When ZnY3N (space group Pmmm) is calculated with PET-OMat-S (machine-learned potential), the G_Hill is 28.57 GPa, the VRH Young's modulus is 74.67 GPa, the Voigt-Reuss-Hill Poisson ratio ν_VRH is 0.307, the longitudinal sound velocity v_l (polycrystalline) is 4.410 km s⁻¹, the transverse sound velocity v_t of the polycrystalline aggregate is 2.329 km s⁻¹ and the Debye characteristic temperature from elastic data is 277.4 K.
When LiCu2VSeS3 (space group Cm) is calculated with DFT-LDA, the volume per atom is 20.1 Å³ per atom.
When tetragonal Ti3Al (trititanium aluminide) (space group I4/mmm, No. 139) is calculated with GGA-PBEsol, the density of electronic states g(E) within roughly 0.2 eV on either side of the Fermi level is 1.045 states/eV per atom, the average Fermi velocity is 2.275 10⁵ m/s, the G_Hill is 68.24 GPa, the VRH Young's modulus is 171.9 GPa, the E − E(P63/mmc) is 27.64 meV atom⁻¹ and the Voigt-Reuss-Hill Poisson ratio ν_VRH is 0.260. In experiments on Ti3Al (P63/mmc), the shear modulus is 59 GPa, the Young's modulus is 145 GPa (polycrystal, 298 K, stoichiometric binary) and the Poisson's ratio is 0.31 (polycrystal, 298 K).
When tetragonal NbPdPt (space group I4mm, No. 107) is calculated with GGA-PBEsol, the heat of formation is -0.57 eV/atom.
We ran GGA-PBEsol on tetragonal YNi2B2C (yttrium nickel borocarbide) (space group I4/mmm, No. 139) ((100) plane strained biaxially by -1.2%) and found that its volume per atom is 10.4 Å³ per atom.
We ran HSE06 hybrid DFT on Sr2InO3H (space group I4mm) and found that its calculated band-gap energy is 3.98 eV.
When hexagonal Ti3IrPdIn3 (space group P-6, No. 174) is calculated with r2SCAN meta-GGA, the density of electronic states g(E) within roughly 0.2 eV on either side of the Fermi level is 0.688 states/eV per atom.
When tetragonal La2PtGa (space group P4/mmm, No. 123) is calculated with GGA-PBEsol (remark: doubtful), the density of electronic states g(E) within roughly 0.2 eV on either side of the Fermi level is 0.611 states/eV per atom.
When monoclinic HgBr3 (space group C2, No. 5) is calculated with DD-PBE0, the calculated band-gap energy is 3.72 eV.
When monoclinic Fe2CoNi3 (space group P2/m, No. 10) is calculated with PET-OMat-S (machine-learned potential), the volume per atom is 11.1 Å³ per atom.
When rhombohedral Ca3MoO6 (space group R-3, No. 148) is calculated with HSE06 hybrid DFT, the calculated smallest valence-to-conduction band gap at the same k-point is 4.115 eV.
We ran r2SCAN meta-GGA on tetragonal Li2PdH4 (space group I4/mmm, No. 139) and found that its heat of formation is -0.36 eV/atom.
When triclinic YScS4 (space group P-1, No. 2) is calculated with r2SCAN+D3(BJ), the ⟨ε_∞⟩ is 7.088 and the long-wavelength index of refraction (isotropic average) is 2.662.
When monoclinic ZrSSe (space group P2_1/m, No. 11) ((100) plane strained biaxially by +1.5%) is calculated with r2SCAN meta-GGA, the calculated smallest valence-to-conduction band gap at the same k-point is 1.248 eV.
When tetragonal Cs2POF5 (space group I4mm, No. 107) is calculated with r2SCAN meta-GGA, the mean nearest-neighbour distance is 1.974 Å and the avg. NN distance at the P site (6 neighbors) is 1.662 Å.
We ran optB88-vdW on cubic Cu3SbS4 (space group P-43m, No. 215) (-1.2% uniaxial strain parallel to [111]) and found that its volume per atom is 20.3 Å³ per atom. In experiments on unstrained Cu3SbS4 (I-42m), the volume is 19.55 Å³/atom (diffraction).
When tetragonal La5Ag (space group P4/mmm, No. 123) ((110) plane strained biaxially by +2%) is calculated with HSE06 hybrid DFT, the density of electronic states g(E) within roughly 0.2 eV on either side of the Fermi level is 1.408 states/eV per atom, the E_strained − E_unstrained is 3.360 meV atom⁻¹ and the average in-plane stress (tensile positive) is 0.700 GPa.
When FrGaO2 (space group I-42d) is calculated with GGA-PBEsol, the heat of formation is -1.77 eV/atom.
When orthorhombic Al3As2Sb (space group Imm2, No. 44) (+4.5% (010) biaxial strain, out-of-plane dimension fixed) is calculated with DFT-LDA, the calculated smallest valence-to-conduction band gap at the same k-point is 0.641 eV.
We ran DFT-LDA on tetragonal ordered BaZr0.5Ti0.5N2 (space group P4mm, No. 99) (+2.4% (001) biaxial strain, out-of-plane dimension fixed) (remark: without LO-TO splitting) and found that its highest-frequency Γ mode without LO–TO splitting is 773 cm-1.
We ran GGA-PBEsol on tetragonal SrHfSb (space group I4/mmm, No. 139) and found that its C33 is 55.78 GPa, its C44 is 30.73 GPa, its Voigt-Reuss-Hill Poisson ratio ν_VRH is 0.239, its longitudinal sound velocity v_l (polycrystalline) is 3.379 km s⁻¹, its transverse sound velocity v_t of the polycrystalline aggregate is 1.979 km s⁻¹ and its Debye characteristic temperature from elastic data is 214.5 K.
We ran SevenNet-0 (machine-learned potential) on orthorhombic YMgAl (space group Imma, No. 74) and found that its volume per atom is 22.6 Å³ per atom.
We ran MS0 on CdZn5S4Se2 (space group P3m1) (remark: doubtful: the cell isn't fully relaxed) and found that its volume per atom is 21.7 Å³ per atom.
When trigonal TiPtS2Se2 (space group P-3m1, No. 164) is calculated with BEEF-vdW (remark: doubtful: it relaxed to a cell whose proportions differ from the given one's by over 8%), the density of electronic states g(E) within roughly 0.2 eV on either side of the Fermi level is 0.162 states/eV per atom, the G_Hill is 15.91 GPa, the VRH Young's modulus is 39.11 GPa, the C11 is 119.1 GPa, the C12 is 29.69 GPa and the C13 is 5.95 GPa.